Computed values

[r²SCAN] NaCl-type cesium iodide: volume = 59.0 Å³ per atom [expt.: CsI (Pm-3m): volume = 47.62 Å³/atom (diffraction)]
[r²SCAN] Hf8Pd11 (P4mm): volume = 18.1 Å³ per atom